Simulation summary

Compound; Space group; System; measured; Method; Remark; Result
lanthanum thorium ruthenium boride (LaThRu6B4); P6/mmm; -1% biaxial strain parallel to (10-10); -; MACE-MPA-0 (machine-learned potential); -; "strain energy 2.835 meV/atom; direction-averaged in-plane stress σip (positive for tension) -3.313 GPa"
ScGe2SbSe5; P3m1; -; -; HSE06; -; calculated Eg 0.97 eV
Ti2MoCN2; Imm2; -; -; PBEsol; -; average volume per atom 9.6 A^3/atom
CuAu-ordered Al0.5Ga0.5N; -; -; -; r2SCAN+D3(BJ); without LO-TO splitting; highest phonon wavenumber at q = 0 (without LO–TO splitting) 716 cm-1
gadolinium rhenium boride (GdRe2B2); Fddd; -; -; PBE+U; -; maximum local spin moment 6.900 Bohr magnetons
CdMg4SSe4; Imm2; -; -; PBEsol+U; -; electron effective mass m* 0.18 m0
wurtzite GaN; -; -; C33 = 398 GPa (wurtzite, single crystal, bulk), C44 = 105 GPa (wurtzite), Poisson's ratio = 0.183 (298 K), Vickers hardness = 12 GPa (wurtzite, single crystal, 2 N load, average, as-grown, Vickers indentation), longitudinal speed of sound = 8 km/s (wurtzite), transverse speed of sound = 4.44 km/s (from the single-crystal elastic constants); AM05; -; "stiffness matrix element C33 381.1 GPa; stiffness matrix element C44 93.42 GPa; νH 0.255; empirical-model Hv 16.51 GPa; isotropic aggregate VP 7.360 km s⁻¹; polycrystalline transverse sound velocity 4.224 km s⁻¹"
brownmillerite Sr2In2O5; Ima2; -; volume = 15.46 Å³/atom (diffraction); SevenNet-l3i5 (machine-learned potential); -; average volume per atom 16.2 A^3/atom
Na2HCl; R-3m; -; -; PBEsol+D3(BJ); -; electron effective mass m* 0.50 m0
AlB2-type VB2; P6/mmm; -; bulk modulus = 322 GPa; PET-OMat-S (machine-learned potential); -; compression modulus 275 GPa
fluorite-type PtAl2; -; -; formation enthalpy = -252 kJ/mol (quoted from the de Boer and Pretorius compilations); PET-MAD-S 1.6 (machine-learned potential); -; E_form -0.96 eV/atom
TiSeTe; -; nanosheet; -; PBE; -; "mean NN distance 2.629 Å; vertical distance between the top and bottom atoms 3.284 Å; a-axis length 3.641 Å; ⟨d⟩ from the Ti site to its 6 NNs 2.673 Å"